Simulation summary

crystal; space group; case; method; remark; bulk modulus [GPa]; experiment
ordered PbTe0.25Se0.75; No. 221; -; LDA; -; 55; -
InBAs2; P-4m2; -; PET-OMAD-S (machine-learned potential); -; 77; -
Pd; No. 225; at 6 gigapascals; GGA-PBEsol; -; 236; Pd (Fm-3m) at ambient pressure: bulk modulus = 180.8 GPa (300 K)
CuAu-I Al0.5Ga0.5As; -; -; PET-OMAD-S (machine-learned potential); -; 65; -
RbYS2; R-3m; -; GGA-PBEsol; -; 46; -
NiAs-type VP; No. 194; -; PET-OMAD-S (machine-learned potential); -; 169; -
MoTiC; No. 156; -; PET-OMat-S (machine-learned potential); doubtful: the cell is unstable against strain in DFT; 210; -
cubic BaSnO3; Pm-3m; -; GGA-PBE; -; 138; bulk modulus = 145.8 GPa (polycrystal, 95% dense, ultrasonic pulse-echo)